Computed values

According to PW91, Ni2Pt2GeSi3 (space group Pm, monoclinic) has a density of states within about 0.2 eV of the Fermi level of 0.315 states/eV per atom.

At the PBE level, cubic double perovskite ReCrSr2O6 (remark: doubtful) shows a density of states within about 0.2 eV of the Fermi level of 0.254 states/eV per atom, a spin polarisation near the Fermi level of -99.95 % and a largest spin moment on one atom of 2.330 μB.

At the r2SCAN level, CsYAg8 (space group C2/m) (on the lattice of CsYZn8) shows a density of states within about 0.2 eV of the Fermi level of 0.391 states/eV per atom.

At the WC level, RuPbGeTaO6 (space group F-43m, cubic) shows a density of states within about 0.2 eV of the Fermi level of 0.363 states/eV per atom, a spin polarisation near the Fermi level of -39.07 % and a largest spin moment on one atom of 0.615 μB.

According to PBEsol, Ce2BiO2 (space group I4/mmm) (+3% biaxial strain in the (100) plane) (remark: doubtful) has a density of states within about 0.2 eV of the Fermi level of 2.181 states/eV per atom.

According to LAK, Ba2HfRuO6 (space group P4/mmm) (+1.6% biaxial strain in the (001) plane, other dimensions held) (remark: not the ground state) has a density of states within about 0.2 eV of the Fermi level of 0.245 states/eV per atom, a spin polarisation near the Fermi level of -76.05 % and a largest spin moment on one atom of 1.589 μB.

At the PBEsol level, Ga-I (+2% uniaxial strain along [010]) shows a density of states within about 0.2 eV of the Fermi level of 0.209 states/eV per atom, a mean Fermi velocity of 8.039 10⁵ m/s, an energy relative to the unstrained cell of 2.670 meV/atom and a uniaxial stress, positive in tension of 2.210 GPa.

According to PBEsol, Ni5Sr (space group P6/mmm, hexagonal) (on the lattice of LaNi5) has a density of states within about 0.2 eV of the Fermi level of 1.206 states/eV per atom, a spin polarisation near the Fermi level of -49.54 % and a largest spin moment on one atom of 0.504 μB.

According to PBE, ReK2F4Cl2 (space group P4/mmm, tetragonal) (remark: doubtful) has a density of states within about 0.2 eV of the Fermi level of 0.358 states/eV per atom.

At the LDA level, W2IrPt (space group Pmm2) shows a density of states within about 0.2 eV of the Fermi level of 0.487 states/eV per atom and a mean Fermi velocity of 5.300 10⁵ m/s.

According to AM05, CuAl (space group Pm-3m, cubic) (at 4 GPa) has a density of states within about 0.2 eV of the Fermi level of 0.299 states/eV per atom.

According to revPBE, Ba2FeNbO6 (space group P4/mmm) has a density of states within about 0.2 eV of the Fermi level of 0.221 states/eV per atom, a spin polarisation near the Fermi level of -56.29 % and a largest spin moment on one atom of 3.619 μB.

According to PBE, AlCo2Ti (space group P4/mmm, tetragonal) (+2% biaxial strain in the (001) plane) has a density of states within about 0.2 eV of the Fermi level of 0.721 states/eV per atom, a mean Fermi velocity of 2.685 10⁵ m/s, a spin polarisation near the Fermi level of 0.89 %, a largest spin moment on one atom of 0.102 μB and a mean in-plane stress, positive in tension of 4.385 GPa. In the lab, unstrained AlCo2Ti (Fm-3m) shows an ordered moment of 0.35 μB (for Co).

At the rev-vdW-DF2 level, CoFeSe2 (space group P-4m2) shows a density of states within about 0.2 eV of the Fermi level of 0.487 states/eV per atom and a mean Fermi velocity of 3.464 10⁵ m/s.

At the PBE+rVV10L level, Mo (space group Fm-3m) shows a density of states within about 0.2 eV of the Fermi level of 1.259 states/eV per atom and a mean Fermi velocity of 5.413 10⁵ m/s.

According to WC, CuNiF4 (space group Cmmm) (+3% uniaxial strain along [100]) has a density of states within about 0.2 eV of the Fermi level of 0.918 states/eV per atom, a spin polarisation near the Fermi level of -42.27 % and a largest spin moment on one atom of 1.677 μB.